{"formula": "La3Rh2AgIn3", "sg": "P31m", "case": "neutral lanthanum-on-indium antisite defect (La_{In}), calculated in a cell of 27 atoms", "xc": "DFT (r2SCAN)", "mean density of states in a window of roughly ±0.4 eV centred on EF [states/eV per atom]": 0.616}
{"formula": "MnRuP4", "sg": "P2/m", "xc": "SCAN", "mean density of states in a window of roughly ±0.4 eV centred on EF [states/eV per atom]": 0.256, "near-EF spin polarization [%]": -87.93, "maximum atom-resolved spin moment [μ_B]": 1.218}
{"formula": "Mo3SnS7Te", "sg": "P3m1", "case": "molybdenum-site scandium (Sc_{Mo}) (site 1 of 3), site fraction 1/9", "xc": "hybrid DFT (HSE06)", "mean density of states in a window of roughly ±0.4 eV centred on EF [states/eV per atom]": 0.096}
{"formula": "hexagonal MnCoGe", "sg": "P6_3/mmc", "xc": "r2SCAN+rVV10", "mean density of states in a window of roughly ±0.4 eV centred on EF [states/eV per atom]": 0.453, "near-EF spin polarization [%]": -11.89, "maximum atom-resolved spin moment [μ_B]": 3.662, "measured": "ordered moment 2.4 μB (hexagonal Ni2In-type, for Mn, NMR)"}
{"formula": "Ti2VC", "sg": "P6_3/mmc", "case": "neutral carbon vacancy (Vac_{C}), calculated in a cell of 32 atoms", "xc": "OFR2", "remark": "doubtful: the cells may differ in a second way, such as a distortion that only some of them made, so their differences needn't come from the stated change", "mean density of states in a window of roughly ±0.4 eV centred on EF [states/eV per atom]": 1.008}
{"formula": "MgRh3B", "sg": "Pm-3m", "xc": "WC", "mean density of states in a window of roughly ±0.4 eV centred on EF [states/eV per atom]": 0.837}
{"formula": "Ba2Au3Zn4Al", "sg": "P-4m2", "case": "neutral Al vacancy, 40-atom cell", "xc": "hybrid DFT (HSE06)", "mean density of states in a window of roughly ±0.4 eV centred on EF [states/eV per atom]": 0.430}
{"formula": "Sn4S3SeTe4", "sg": "P3m1", "case": "neutral tin vacancy (V_{Sn}) (site 1 of 4), calculated in a cell of 36 atoms", "xc": "DFT (LDA)", "mean density of states in a window of roughly ±0.4 eV centred on EF [states/eV per atom]": 0.311}
{"formula": "TaV2SnS8", "sg": "P2/m", "case": "vanadium-site aluminum (Al_{V}) (site 2 of 2), site fraction 1/4", "xc": "r2SCAN+D3(BJ)-ATM", "mean density of states in a window of roughly ±0.4 eV centred on EF [states/eV per atom]": 0.305, "near-EF spin polarization [%]": 75.19, "total magnetization of the cell [μ_B]": 3.977, "maximum atom-resolved spin moment [μ_B]": 1.585}
{"formula": "Rh2Ni2AsP", "sg": "P4mm", "case": "neutral arsenic vacancy (V_{As}), calculated in a cell of 24 atoms", "xc": "DFT (r2SCAN)", "remark": "doubtful: the average over energy may be far from the value at the Fermi level itself, and can even change the other way", "mean density of states in a window of roughly ±0.4 eV centred on EF [states/eV per atom]": 0.716}
{"formula": "WIr2Co", "sg": "Ama2", "xc": "v2-sregTM", "mean density of states in a window of roughly ±0.4 eV centred on EF [states/eV per atom]": 0.575, "near-EF spin polarization [%]": 5.13, "maximum atom-resolved spin moment [μ_B]": 0.997}
{"formula": "Ge5Si2C", "sg": "Pm", "case": "neutral germanium-on-carbon antisite defect (Ge_{C}), calculated in a cell of 32 atoms", "xc": "DFT-PBEsol", "mean density of states in a window of roughly ±0.4 eV centred on EF [states/eV per atom]": 0.093}
{"formula": "Sr3PtPd8", "sg": "C2/m", "case": "neutral Sr interstitial, 36-atom cell", "xc": "DFT (LDA)", "mean density of states in a window of roughly ±0.4 eV centred on EF [states/eV per atom]": 0.595}
{"formula": "FePt6Cu", "sg": "Fm-3m", "xc": "TM", "remark": "not the ground state", "mean density of states in a window of roughly ±0.4 eV centred on EF [states/eV per atom]": 0.902, "near-EF spin polarization [%]": -12.86, "maximum atom-resolved spin moment [μ_B]": 3.265}
{"formula": "Ca2Au3InAl4", "sg": "P-4m2", "case": "indium-site cadmium (Cd_{In}), site fraction 1/4", "xc": "DFT (r2SCAN)", "mean density of states in a window of roughly ±0.4 eV centred on EF [states/eV per atom]": 0.391}
{"formula": "CaIr4Zn8", "sg": "I4/mmm", "case": "neutral calcium-on-iridium antisite defect (Ca_{Ir}), calculated in a cell of 26 atoms", "xc": "OFR2", "mean density of states in a window of roughly ±0.4 eV centred on EF [states/eV per atom]": 0.408}
{"formula": "YLu2Sc3Pd6", "sg": "Immm", "xc": "DFT-PBEsol", "mean density of states in a window of roughly ±0.4 eV centred on EF [states/eV per atom]": 0.661}
{"formula": "HfPdSi", "sg": "P31m", "case": "neutral silicon vacancy (V_{Si}) (next to 3 Hf and 6 Pd), calculated in a cell of 27 atoms", "xc": "WC", "remark": "doubtful: the average over energy may be far from the value at the Fermi level itself, and can even change the other way", "mean density of states in a window of roughly ±0.4 eV centred on EF [states/eV per atom]": 0.414}
{"formula": "Cr7Co", "sg": "Im-3m", "case": "far pair", "xc": "DFT (r2SCAN)", "remark": "doubtful", "mean density of states in a window of roughly ±0.4 eV centred on EF [states/eV per atom]": 0.399, "near-EF spin polarization [%]": 69.23, "total magnetization of the cell [μ_B]": 6.373, "maximum atom-resolved spin moment [μ_B]": 2.527}
{"formula": "Zr5Pb3", "sg": "P6_3/mcm", "case": "zirconium-site hafnium (Hf_{Zr}) (8-fold site), site fraction 1/20", "xc": "r2SCAN+SOC", "mean density of states in a window of roughly ±0.4 eV centred on EF [states/eV per atom]": 0.650}
{"formula": "Pt6Ge3Si", "sg": "C2/m", "case": "neutral Ge-on-Pt antisite (next to 3 Ge, 5 Pt and 2 Si), 30-atom cell", "xc": "r2SCAN+SOC", "mean density of states in a window of roughly ±0.4 eV centred on EF [states/eV per atom]": 0.335}
{"formula": "TiAl3-type Pd3In", "sg": "I4/mmm", "case": "V substituting for In, 1 in 8", "xc": "HISS", "mean density of states in a window of roughly ±0.4 eV centred on EF [states/eV per atom]": 0.275, "near-EF spin polarization [%]": 1.84, "maximum atom-resolved spin moment [μ_B]": 2.507}
{"formula": "Ti17MoSi6C6", "sg": "Amm2", "xc": "TPSS", "mean density of states in a window of roughly ±0.4 eV centred on EF [states/eV per atom]": 0.582}
{"formula": "Nb3Mo4", "sg": "R3m", "case": "neutral molybdenum vacancy (V_{Mo}) (next to 7 Mo and 7 Nb), calculated in a cell of 28 atoms", "xc": "DFT-PBEsol", "mean density of states in a window of roughly ±0.4 eV centred on EF [states/eV per atom]": 0.774}
{"formula": "ZrTiMoIr", "sg": "F-43m", "case": "neutral Ti-on-Ir antisite, 32-atom cell", "xc": "hybrid DFT (HSE06)", "mean density of states in a window of roughly ±0.4 eV centred on EF [states/eV per atom]": 0.476}
{"formula": "YZnGe", "sg": "P6_3/mmc", "case": "zinc-site indium (In_{Zn}), 25% In doping", "xc": "DFT-PBEsol", "mean density of states in a window of roughly ±0.4 eV centred on EF [states/eV per atom]": 0.321}
{"formula": "Sc3Se", "sg": "Pnma", "case": "scandium-site lanthanum (La_{Sc}) (14-fold site), site fraction 1/24", "xc": "DFT-PBEsol", "mean density of states in a window of roughly ±0.4 eV centred on EF [states/eV per atom]": 1.085}
{"formula": "Mo3Cu4Al4", "sg": "Cm", "case": "neutral aluminum vacancy (V_{Al}) (site 1 of 4), calculated in a cell of 33 atoms", "xc": "hybrid DFT (HSE06)", "mean density of states in a window of roughly ±0.4 eV centred on EF [states/eV per atom]": 0.374}
{"formula": "Ca3MgIn12", "sg": "P4/mmm", "xc": "DFT-PBEsol", "remark": "doubtful", "mean density of states in a window of roughly ±0.4 eV centred on EF [states/eV per atom]": 0.478}
{"formula": "SnGe5", "sg": "C2221", "case": "N substituting for Ge (site 2 of 4), 1 in 20", "xc": "DFT (r2SCAN)", "mean density of states in a window of roughly ±0.4 eV centred on EF [states/eV per atom]": 0.112}
{"formula": "Zr3Ti3Sn2Si", "sg": "P-62m", "case": "tin-site antimony (Sb_{Sn}), 25% Sb doping", "xc": "DFT (LDA)", "mean density of states in a window of roughly ±0.4 eV centred on EF [states/eV per atom]": 0.615}
{"formula": "Cu3SbSe4", "sg": "I-42m", "xc": "PBEsol+SOC", "mean density of states in a window of roughly ±0.4 eV centred on EF [states/eV per atom]": 0.369}